alpha-elemental tin by r2SCAN meta-GGA -> volume per atom 35.4 Å^3/atom [measured: volume 34.19 Å³/atom (diffraction)]
Ta4W [#166], -3% uniaxial strain along [11-20] by r2SCAN+SOC -> volume per atom 17.4 Å^3/atom
TaAlPt3 [Cmcm] by DFT-LDA -> volume per atom 15.2 Å^3/atom
Mo4AlSnC2 [#187] by r2SCAN+SOC -> volume per atom 14.0 Å^3/atom
quartz-type germanium(IV) oxide by rigid-ion Morse (force field) -> volume per atom 16.6 Å^3/atom [measured: volume 13.54 Å³/atom (298 K, diffraction)]
SrCuZn2In [#44] by HSEsol -> volume per atom 20.9 Å^3/atom
MnGaGe [P4/nmm] by r2SCAN-L (remark: doubtful) -> volume per atom 15.1 Å^3/atom
diarsenic triselenide [#62] by r2SCAN+rVV10 -> volume per atom 24.8 Å^3/atom [measured: As2Se3 (P21/c): volume 25.62 Å³/atom (diffraction)]
Ba2AuO2Br [#166] by PBEsol+U -> volume per atom 26.0 Å^3/atom
Ba4Po3S [#221] by PET-MAD-S 1.6 (machine-learned potential) -> volume per atom 42.9 Å^3/atom
thortveitite (Sc2Si2O7) [C2/m], +1% uniaxial strain along [001] by r2SCAN+D3(BJ)-ATM -> volume per atom 11.5 Å^3/atom [measured: unstrained Sc2Si2O7 (C2/m): volume 11.47 Å³/atom (diffraction)]
NaMoCl6 [R-3], +1% uniaxial strain along [0001] by PET-OMat-S (machine-learned potential) -> volume per atom 27.6 Å^3/atom
Sc2InAlN4 [#160] by vdW-DF3-opt2 -> volume per atom 11.0 Å^3/atom
beta-gold monoselenide [#12] by r2SCAN+D3(BJ)-ATM+SOC -> volume per atom 23.9 Å^3/atom [measured: volume 23.02 Å³/atom (diffraction)]
PbSn3Se4 [#65] by LAK -> volume per atom 29.9 Å^3/atom
Mn2FeSn [#216] by GGA-PBEsol (remark: doubtful) -> volume per atom 13.0 Å^3/atom
InAl4P5 [#160] by SOGGA -> volume per atom 21.2 Å^3/atom
HfPb2 [#63] by HSEsol+SOC -> volume per atom 24.0 Å^3/atom
SrCaGe2Se4 [#10], +2.4% biaxial strain in the (001) plane by GGA-PBEsol -> volume per atom 25.4 Å^3/atom
Cu4TiTe4 [I-42m] by PET-MAD-S 1.6 (machine-learned potential) -> volume per atom 23.8 Å^3/atom
MgHgTe2 [I-42d], at 3 GPa by r2SCAN meta-GGA -> volume per atom 32.4 Å^3/atom
In2Ga3P4Sb [#160], -0.8% biaxial strain in the (0001) plane by HSE06 hybrid DFT -> volume per atom 23.9 Å^3/atom
RuNi [Pmmn] by SOGGA -> volume per atom 11.8 Å^3/atom
K2HfCl2I4 [#12] by GGA-PBEsol -> volume per atom 35.8 Å^3/atom
Si3GeC6 [#8], +0.75% biaxial strain in the (100) plane by r2SCAN meta-GGA -> volume per atom 10.3 Å^3/atom
La3SbBiAs [#15], at 1.5 GPa by r2SCAN+SOC -> volume per atom 33.0 Å^3/atom
La2NiGaC [#123] by PET-OMat-S (machine-learned potential) -> volume per atom 21.4 Å^3/atom
NaInSnF6 [#149], -0.5% biaxial strain in the (0001) plane by HSE06 hybrid DFT -> volume per atom 18.9 Å^3/atom
BaAg2S2 [#164] by revTPSS -> volume per atom 23.7 Å^3/atom [measured: volume 23.97 Å³/atom (diffraction)]
Na2PdC2 [P-3m1], -1.2% uniaxial strain along [0001] by PET-MAD-S 1.6+D3(BJ) (machine-learned potential) -> volume per atom 17.2 Å^3/atom
BaAuO2 [#12] by r2SCAN+D3(BJ)-ATM -> volume per atom 23.0 Å^3/atom
BaSr3O4 [Cmmm] by SCAN+rVV10 -> volume per atom 18.0 Å^3/atom